compound  space group  case  measured  functional  result
LuScB2O6  R-3  -  -  DD-RSH-CAM  calculated direct band gap 9.107 eV
rhombohedral F3Li3MoS3  #146  -  -  PBEsol  calculated direct band gap 0.797 eV
wurtzite ZnO  P63mc  -3% biaxial strain in the (10-10) plane, other dimensions held  unstrained ZnO (P63mc): band gap = 3.37 eV (powder, 10 K, photoluminescence)  HSE06  calculated direct band gap 2.622 eV; strain energy E_s 22.60 meV atom⁻¹; average of the two in-plane principal stresses (tension taken as positive) -10.68 GPa
SrS3  Aea2  -  -  DD-RSH-CAM  calculated direct band gap 2.688 eV
rhombohedral Cd4PbS4Se  #160  -  -  HSE06  calculated direct band gap 1.866 eV
NaCa2AsO  P4/mmm  -  -  PBEsol  calculated direct band gap 0.841 eV
rhombohedral CdIn4SSb4  #160  -  -  HSE06  calculated direct band gap 0.288 eV
tetragonal Ba3Hf2O7  #139  +1.5% biaxial strain in the (100) plane  -  GW (G₀W₀@r²SCAN)  calculated direct band gap 5.135 eV